Computed values

compound & symmetry & case & theory & remark & result & experiment \\
\hline
GeGa$_4$Te$_7$ & P-3m1, trigonal & uniaxial [1-100] strain of -3%, laterally clamped & rev-vdW-DF2 & doubtful & D(E) averaged from about 0.4 eV below to about 0.4 eV above E$_F$ 0.467 states/eV per atom; strain-induced change in total energy 6.463 meV per atom & - \\
Cd6SnSe7 & I4/mmm & on the lattice of Pb6SnSe7 & rev-vdW-DF2 & - & D(E) averaged from about 0.4 eV below to about 0.4 eV above E$_F$ 0.173 states/eV per atom & - \\
TiMo$_2$N$_3$ & P6$_3$/mmc, hexagonal & - & r2SCAN meta-GGA & - & D(E) averaged from about 0.4 eV below to about 0.4 eV above E$_F$ 0.358 states/eV per atom; energy difference ΔE with respect to the P-3m1 ordered configuration -2.316 meV per atom & - \\
Na$_5$LiSe$_6$ & P-62m, hexagonal & uniaxial strain ε = -0.8% along [001] & DFT (PBEsol) & - & D(E) averaged from about 0.4 eV below to about 0.4 eV above E$_F$ 0.288 states/eV per atom; strain-induced change in total energy 0.203 meV per atom; uniaxial tensile stress (negative in compression) -0.292 GPa & - \\
Hf$_3$Si$_5$C$_4$Ge$_4$ & P3m1, trigonal & pressure: 5 GPa & LAK & - & D(E) averaged from about 0.4 eV below to about 0.4 eV above E$_F$ 0.184 states/eV per atom & - \\
VPt$_3$Se$_8$ & P-3m1, trigonal & uniaxial strain ε = -2% along [1-100] & optB86b-vdW & - & D(E) averaged from about 0.4 eV below to about 0.4 eV above E$_F$ 0.390 states/eV per atom; spin polarization P close to the Fermi level 40.99 %; highest spin magnetic moment among all atomic sites 1.587 Bohr magnetons & - \\
Te & Cmmm, orthorhombic & - & DFT-LDA & - & D(E) averaged from about 0.4 eV below to about 0.4 eV above E$_F$ 0.593 states/eV per atom; isotropic shear modulus μ (Hill approximation) 9.14 GPa; Hill Young's modulus E$_H$ 26.07 GPa; ν$_H$ 0.426; polycrystalline P-wave velocity 3.245 km/s; aggregate shear-wave velocity V$_S$ 1.164 km/s & Te (P3121): Young's modulus = 41 GPa, longitudinal speed of sound = 2.61 km/s; Te (P3221): transverse speed of sound = 1.41 km/s (polycrystal, 98% dense, ultrasonic pulse-echo); Te (hexagonal, P3121): Poisson's ratio = 0.33; Te (trigonal, P3121): shear modulus = 16 GPa \\
MoTa$_3$O$_8$ & Cm, monoclinic & pressure: 6 GPa & LAK & - & D(E) averaged from about 0.4 eV below to about 0.4 eV above E$_F$ 0.212 states/eV per atom & - \\